{"compound": "CsLiTeCl6", "space_group": "P312", "system": "at 6 GPa", "method": "TASK", "calculated smallest direct gap [eV]": 3.120}
{"compound": "intermetallic Ti3Ag4", "space_group": "I4/mmm", "method": "PET-OMat-S (machine-learned potential)", "lowest optical phonon at the zone centre (negative if imaginary) [cm⁻¹]": 82.01}
{"compound": "BaTeSe2", "space_group": "P4mm", "system": "-2% biaxial strain in the (001) plane", "method": "HSE03", "mean Fermi velocity [10⁵ m/s]": 4.439}
{"compound": "intermetallic Fe5Ga", "space_group": "Cmmm", "method": "DFT-PBEsol", "density of states within about 0.2 eV of the Fermi level [states/eV per atom]": 0.873, "spin polarisation near the Fermi level [%]": -10.72, "largest spin moment on one atom [μB]": 2.325}
{"compound": "yttrium(III) selenide", "space_group": "C2/m", "system": "+3% biaxial strain in the (001) plane", "method": "hybrid DFT (HSE06)", "calculated smallest direct gap [eV]": 2.477, "energy relative to the unstrained cell [meV/atom]": 13.64, "mean in-plane stress, positive in tension [GPa]": 2.412}
{"compound": "intermetallic Sc4Zr2Pd5Pt", "space_group": "C2/m", "method": "DFT (r2SCAN)", "remark": "doubtful: the cell and its end members may not have kept one structure", "energy of mixing from Sc2ZrPt3 and Sc2ZrPd3 in the Immm structure [meV/atom]": 3.797}
{"compound": "hafnium titanium zirconium nitride HfTi3Zr4N2", "space_group": "Fmmm", "method": "r2SCAN+SOC", "volume [Å³/atom]": 17}
{"compound": "AcHgO6I", "space_group": "P312", "system": "+3% biaxial strain in the (10-10) plane, other dimensions held", "method": "DFT-PBEsol", "lowest optical phonon at the zone centre (negative if imaginary) [cm⁻¹]": 39.54}
{"compound": "NaLi2BrI2", "space_group": "I4/mmm", "system": "at 3 GPa", "method": "hybrid DFT (HSE06)", "calculated band gap [eV]": 5.4}
{"compound": "intermetallic SrCaZnGa", "space_group": "F-43m", "method": "AM05", "remark": "doubtful", "mean Fermi velocity [10⁵ m/s]": 5.708}
{"compound": "titanium manganese germanide Ti7MnGe4", "space_group": "C2/m", "method": "DFT (LDA)", "remark": "doubtful: it includes the strain energy of another functional's geometry", "energy of mixing from Mn2Ge and Ti2Ge in the I4/mmm structure [meV/atom]": -66.26}
{"compound": "Ruddlesden–Popper Sr3Ti2O7", "space_group": "I4/mmm", "method": "DFT (r2SCAN)", "volume [Å³/atom]": 13, "experimental value": "volume = 12.92 Å³/atom (diffraction)"}